First-principles data

1. Ni3Sn [P63/mmc], +1.6% biaxial strain in the (10-10) plane: DFT (LDA) (remark: without LO-TO splitting) highest phonon wavenumber at q = 0 (without LO–TO splitting) 270 cm⁻¹
2. monoclinic InGa3As3N [Pm, #6]: DFT-r2SCAN (remark: without LO-TO splitting) highest phonon wavenumber at q = 0 (without LO–TO splitting) 562 cm⁻¹
3. In3Te4 [R-3m], -0.75% uniaxial strain along [1-100]: r2SCAN+D3(BJ) (remark: without LO-TO splitting) highest phonon wavenumber at q = 0 (without LO–TO splitting) 160 cm⁻¹
4. perovskite SrFeO3, uniaxial ε_[001] = +4.5%, ε⊥ = 0: MACE-MPA-0 (machine-learned potential) (remark: without LO-TO splitting) highest phonon wavenumber at q = 0 (without LO–TO splitting) 422 cm⁻¹; vs experimental value: unstrained SrFeO3 (cubic perovskite, Pm-3m): highest zone-centre phonon = 559 cm⁻¹ (300 K, far-infrared ellipsometry)